First-principles data

formula & symmetry & system & theory & remark & result & experiment \\
\hline
YZrIr2Al & I-4m2 & - & MACE-MPA-0 (machine-learned potential) & - & volume 19.9 Å³ per atom & - \\
AgCu5 & P-62m & in the unit cell of AgZn5 & WC & - & density of states within about 0.2 eV of the Fermi level 0.332 states/eV per atom & - \\
Sn2Cd2ZnTe5 & R3m & - & HSE06 & - & formation energy -0.33 eV per atom & - \\
ScInS2 & P6_3/mmc & - & N12 & - & elastic Debye temperature 315.6 K & - \\
ordered Cd0.25Zn0.75S0.5Se0.5 & Amm2 & in the unit cell of MgZn3S2Se2 & GW (G0W0 from r²SCAN) & - & calculated band gap 2.49 eV & - \\
YScV2O8 & I-4 & - & LDA & - & static dielectric constant 20.1 & - \\
full-Heusler MnCo2Sn & - & -3% axial strain in the [110] direction & r2SCAN & - & magnetic moment 1.30 μB per atom & unstrained MnCo2Sn (Fm-3m): saturation moment per atom = 1.27 μB (saturation magnetisation) \\
wurtz-stannite AgCd2GaS4 & - & - & PBEsol & - & volume 22.8 Å³ per atom & volume = 23.30 Å³/atom (293 K, diffraction) \\
AgCaScF6 & P3 & - & LDA & - & volume 11.0 Å³ per atom & - \\
Y4S2TeSeH4 & C2/m & - & MN15-L & - & electron effective mass 0.29 electron masses & - \\
Ta3NbW2C3 & P3m1 & - & r2SCAN & - & formation energy -0.48 eV per atom & - \\
ordered Mg0.2Cd0.8Se0.8S0.2 & P1 & - & PBEsol & - & longitudinal speed of sound in a polycrystal 3.812 km/s; transverse speed of sound in a polycrystal 1.760 km/s; elastic Debye temperature 196.9 K & - \\
Ga2AlNAs2 & P3m1 & in the unit cell of In2AlNAs2 & r2SCAN & without LO-TO splitting & highest zone-center phonon 520 cm⁻¹ & - \\
NaLi2BrI2 & I4/mmm & at 2 gigapascals & HSE06 & - & calculated smallest direct gap 5.379 eV & - \\
Ta2NiAl3 & P6_3/mmc & at 5 gigapascals & PBEsol & - & phonon-limited resistivity at 300 K 15.2 μΩ cm & - \\
Sn4CdSe5 & I4/m & - & LDA & - & volume 24.9 Å³ per atom & - \\
RuRh3 & P4/mmm & - & HSE06 & - & density of states within about 0.2 eV of the Fermi level 0.885 states/eV per atom; mean Fermi velocity 6.536 10⁵ m/s & - \\
MoWB & Cmcm & - & PBEsol & - & lowest optical phonon at the zone centre (negative if imaginary) 137.3 cm⁻¹; electron-phonon coupling constant λ 0.448; electrons' mean free path at 300 K 7.205 nm & - \\
Al2PAsO8 & Cmmm & - & HSE06 & - & calculated smallest direct gap 3.961 eV & - \\
Sc2HfVO & P4/mmm & - & CHGNet 0.3.0 (machine-learned potential) & not the ground state & shear modulus (Hill average) 35.22 GPa; Young's modulus (Hill average) 96.53 GPa; elastic constant C11 174.2 GPa; elastic constant C12 75.65 GPa; elastic constant C13 111.7 GPa; elastic constant C33 181.6 GPa & - \\
Ca4Po3Te & Pm-3m & - & AK13 & - & mean electronic relative permittivity 6.000; long-wavelength refractive index (mean over directions) 2.449; birefringence (extraordinary less ordinary index) 0.000 & - \\
ZrAs2O6F2 & P-3m1 & in the unit cell of ZrP2O6F2 & TPSS & - & calculated smallest direct gap 4.445 eV & - \\
YPt3P & P4mm & -3% biaxial strain in the (001) plane, other dimensions held & PET-MAD-S 1.6 (machine-learned potential) & - & lowest optical phonon at the zone centre (negative if imaginary) 86.56 cm⁻¹ & - \\
CdSiAs2 & P-4m2 & - & PBEsol & - & formation energy 0.00 eV per atom & CdSiAs2 (I-42d): formation enthalpy = -74.5 kJ/mol \\
ordered Rb0.5K0.5IO3 & Pm & - & HSE06 & - & volume 18.5 Å³ per atom & - \\
Si3CGe2 & I-4m2 & - & LDA & - & density of states within about 0.2 eV of the Fermi level 0.061 states/eV per atom & - \\
MgSbO3 & R-3 & - & SevenNet-0 (machine-learned potential) & - & elastic constant C44 58.38 GPa; Poisson's ratio (Hill average) 0.302; longitudinal speed of sound in a polycrystal 6.527 km/s; transverse speed of sound in a polycrystal 3.478 km/s; elastic Debye temperature 496.1 K & - \\
Ca2Pt3Rh & R-3m & - & HSE06 & - & bulk modulus 144 GPa & - \\
ordered In0.25Ga0.75P0.25Sb0.5As0.25 & Pmm2 & - & r2SCAN & - & highest zone-centre vibration of the computed cell 310.3 cm⁻¹; energy of mixing from InGa3PAs3 and InGa3PSb3 in the Pmm2 structure 34.90 meV/atom & - \\
CdAl4Sb4Se & R3m & - & HSE06 & - & formation energy -0.39 eV per atom & - \\
NiW3B4 & Cm & - & r2SCAN & - & density 13.57 g/cm³; mean distance to the nearest neighbour 2.033 Å; lattice constant a 6.493 Å; lattice constant b 6.030 Å; lattice constant c 4.327 Å; β of the conventional cell 109.3 ° & - \\
CsLiGeF6 & P312 & - & SevenNet-l3i5 (machine-learned potential) & - & shear modulus (Hill average) 12.31 GPa; Young's modulus (Hill average) 31.90 GPa; elastic constant C11 44.77 GPa; elastic constant C12 18.61 GPa; elastic constant C13 15.45 GPa; elastic constant C33 45.67 GPa & - \\